First-principles data

compound  symmetry  case  expt.  theory  remark  result
Ru₂GeSi  P2₁, No. 4  -  -  rSCAN  doubtful: it includes the strain energy of another functional's geometry  formation enthalpy -0.44 eV atom⁻¹
ZnCu₂Zr₃  Fd3̄m, No. 227  neutral zinc-on-zirconium antisite (Zn(Zr)), 24-atom cell  -  DFT-PBEsol  -  mean outward NN displacement Δr around the defect -0.039 angstrom; maximum host-atom displacement 0.083 angstrom
HfZrO₄ (hafnium zirconate)  P2₁/m, No. 11  -  -  DFT-PBE  doubtful: it includes the strain energy of another functional's geometry  formation enthalpy -3.40 eV atom⁻¹
ZnPtAs2  R3m  (11-20) surface, 6.1 Å film  -  DFT-PBE  -  surface formation energy 0.39 J/m2
In₅P₄As  R3m, No. 160  (112̄0) surface plane, 6.4 Å film  -  DFT-PBE  -  IP 5.15 eV
C54-titanium disilicide  -  (001) surface plane, 6.4 Å film  TiSi2 (Fddd): work function = 4 eV (approximate mid-value of reported values)  DFT-PBEsol  -  work function Φ 3.83 eV
ZrN (zirconium mononitride)  -  film, in (101̄0) orientation,, about 8 Å thick, with Ti for the outermost Zr  -  DFT-PBEsol  -  near-Fermi-level density of states (DOS, window half-width ≈ 0.2 eV) 0.366 states/eV per atom
WSiC₂  P3m1, No. 156  neutral silicon-on-carbon antisite (Si(C)) (next to 4 Si), 32-atom cell, from the pure elements  -  PET-OMAD-S (machine-learned potential)  -  formation energy E_f 2.82 eV
ZrBaTe₆  Amm2, No. 38  atomically thin sheet, 1 layer  -  vdW-DF-cx  -  near-Fermi-level density of states (DOS, window half-width ≈ 0.2 eV) 0.385 states/eV per atom
HgCdAsI  R3m, No. 160  (112̄0) surface plane, 4.6 Å film  -  DFT-PBE  -  electron affinity (EA) 3.56 eV
SnSi₃Ge₄  Pm, No. 6  neutral germanium-on-silicon antisite (Ge(Si)) (next to 1 Ge and 3 Si), 32-atom cell, from the pure elements  -  PET-OMat-S (machine-learned potential)  -  formation energy E_f -0.10 eV
Li5Cl4Br  I4/mmm  neutral Br-on-Cl antisite (site 2 of 2), 50-atom cell, from the pure elements  -  DFT-r2SCAN  -  formation energy E_f 0.55 eV
chalcopyrite copper aluminum sulfide  -  (110) surface plane, 7.5 Å film  -  DFT-PBEsol  -  IP 5.57 eV
Sn4As3  R-3m  -  volume = 24.76 Å³/atom (diffraction)  DFT-PBE  -  V/N 26.1 A^3/atom
Sc₃B₂AlN₆  Cm, No. 8  -  -  DFT-PBEsol  -  average nearest-neighbor distance around B (CN = 4) 2.005 angstrom
2H-NbLiS₂  P6₃/mmc, No. 194  -  a = 3.331, c = 12.9 Å (diffraction)  DFT-PBEsol  -  a 3.329 angstrom; unit-cell parameter c 12.79 angstrom
CuS₂ (copper disulphide)  Pa3̄, No. 205  -  a = 5.79 Å (cubic, synthesised at high pressure)  DFT-PBE  -  a 5.822 angstrom
Hg₃Ru₉B₂C  P3̄m1, No. 164  -  -  MS2  -  total magnetic moment per atom 0.37 μB/atom
SnSc₃C  Pm3̄m, No. 221  neutral scandium interstitial (Scᵢ), 35-atom cell, from the pure elements  -  SevenNet-l3i5 (machine-learned potential)  -  formation energy E_f 2.86 eV
Ni₂TiO₄ (nickel orthotitanate)  Fd3̄m, No. 227  aluminum substituting for titanium (Al(Ti)), 12.5% Al  -  DFT-PBEsol  -  a 8.240 angstrom; ⟨d⟩ from the doped site to its 4 NNs 1.809 angstrom; change in average atomic volume -0.976 %
Al₄Ba  I4/mmm, No. 139  (100) surface plane, 6.8 Å film  -  DFT-PBEsol  -  near-Fermi-level density of states (DOS, window half-width ≈ 0.2 eV) 0.634 states/eV per atom
SnZrS₄  Imma, No. 74  (110) surface plane, 7.6 Å film  -  DFT-PBE  -  electron affinity (EA) 5.14 eV
WRuN₂  P3m1, No. 156  neutral ruthenium monovacancy (V(Ru)), 36-atom cell, from the pure elements  -  DFT-PBE  -  formation energy E_f 1.21 eV
HfZrTa2Se8  -  sheet  -  DFT-r2SCAN  -  mixing enthalpy ΔH_mix with respect to HfTaSe₄ and ZrTaSe₄ in the same 2D structure 0.043 meV per atom